Q: What does PBE give for BaCaAsH in P-6m2?
A: The volume per atom is 25.4 Å³ per atom.

Task: estimate the r2SCAN+U result for LiCo3O4 in P-3m1.
Answer: volume per atom 9.7 Å³ per atom

Task: estimate the r2SCAN result for orthorhombic Al₃Pt in Pnma, orthorhombic.
Answer: volume per atom 16.3 Å³ per atom

Task: estimate the r2SCAN result for triclinic Sr₂C₄O₄N₄ in P1, triclinic.
Answer: volume per atom 12.4 Å³ per atom

Task: estimate the HSEsol result for triclinic Be₃AgBSe₅ in P1, triclinic.
Answer: volume per atom 17.5 Å³ per atom

Q: What does r2SCAN+rVV10 give for KCu3Te3 in C2/m?
A: The volume per atom is 26.3 Å³ per atom.

Task: estimate the r2SCAN result for TiTaGeC in P63mc (no spin).
Answer: volume per atom 13.7 Å³ per atom

Q: What does PBE give for orthorhombic Sn₄SrCs₂ in Cmcm, orthorhombic?
A: The volume per atom is 50.4 Å³ per atom.

Task: estimate the r2SCAN result for hexagonal GaPt₄Y in P-6m2, hexagonal.
Answer: volume per atom 18.0 Å³ per atom

Q: What does r2SCAN give for OsIrCu2Zn4 in Amm2?
A: The volume per atom is 13.0 Å³ per atom.

Q: What does r2SCAN+U give for cubic FeO₂ in Pa-3, cubic?
A: The volume per atom is 9.7 Å³ per atom.
Experiment gives FeO2 (P1) a volume of 14.21 Å³/atom (diffraction).

Task: estimate the PBE result for orthorhombic SnPt₄ in Cmmm, orthorhombic.
Answer: volume per atom 16.5 Å³ per atom